Simulation summary

Task: estimate the optB88-vdW result for SbNS [P2₁/c, no. 14].
Answer: average volume per atom 30.1 Å^3/atom

Task: estimate the EAM (force field) result for Co₃Al intermetallic [Fm-3m, no. 225] (remark: without LO-TO splitting).
Answer: highest optical phonon frequency at Γ 332 1/cm

Q: What does M08-HX give for BaCu2TiTe3Se [P1]?
A: The calculated minimum vertical band gap is 4.019 eV.

Task: estimate the GGA-PBEsol result for AlGaSbBi [I2₁2₁2₁, no. 24].
Answer: calculated bandgap energy 0.00 eV

As measured, unstrained InS (orthorhombic, Pnnm) has a smallest direct gap of 2.58 eV (single crystal, 10 K, optical absorption).
Task: estimate the HSE result for indium monosulfide [Pnnm, no. 58] (+0.5% biaxial strain in the (001) plane).
Answer: calculated minimum vertical band gap 2.517 eV

Task: estimate the r²SCAN result for Ca3Sc4O9 [R3] (on the lattice of Sr3Sc4O9) (remark: without LO-TO splitting).
Answer: highest optical phonon frequency at Γ 673 1/cm

Q: What does r²SCAN give for ZnPbBaO₂Br₂ [Cm, no. 8]?
A: The mean distance between the zinc site and the 2 closest atoms is 1.828 Å.

Q: What does r²SCAN give for Ba₄SeTe₃ [Pmmm, no. 47] (at 3 GPa)?
A: The average volume per atom is 39.0 Å^3/atom.